First-principles data

## AuMnC2O6 (space group R-3)
PET-OMat-S (machine-learned potential) results
volume: 11.5 Å³/atom

## stannite Cu2CdSnSe4 (space group I-42m), (001) biaxial strain, ε = -0.5%
DFT-PBEsol results
remark: doubtful
mean in-plane stress, positive in tension: -0.234 GPa

## Ge3SSeTe (space group Cm), ε_[001] = +0.8%, uniaxial
DFT-PBE results
lattice constant a: 17.66 Å
lattice constant b: 3.999 Å
lattice constant c: 4.312 Å
density: 5.035 g/cm³
mean distance to the nearest neighbour: 2.614 Å
shortest distance from S to its first shell of neighbours: 2.488 Å

## cubic RbCdCl3 (space group Pm-3m)
PBEsol+D3 results
Poisson's ratio (Hill average): 0.305
longitudinal speed of sound in a polycrystal: 4.335 km/s
transverse speed of sound in a polycrystal: 2.295 km/s
elastic Debye temperature: 253.7 K

## Y2CaSe4 (space group Fd-3m)
DFT-PBEsol results
hole mass (harmonic mean over directions): 0.657 m_e
shear modulus (Hill average): 9.26 GPa
Young's modulus (Hill average): 26.21 GPa
elastic constant C11: 55.89 GPa
elastic constant C12: 49.39 GPa

## Mo2S3Se (space group P-3m1), P-3m1 order with 20% unlike pairs
DFT (LDA) results
computed band gap: 0.41 eV
experimental value: Mo2S3Se (alloy, P63/mmc): optical gap = 1.79 eV (1 layer, photoluminescence)

## W2MoGe3Si3 (space group Cm), -0.75% uniaxial strain along [001]
DFT-PBEsol results
volume: 14.1 Å³/atom

## Heusler TiFe2Sn (space group Fm-3m), -2.4% biaxial strain in the (001) plane, other dimensions held
DFT-PBEsol results
lowest optical phonon at the zone centre (negative if imaginary): 243.4 cm⁻¹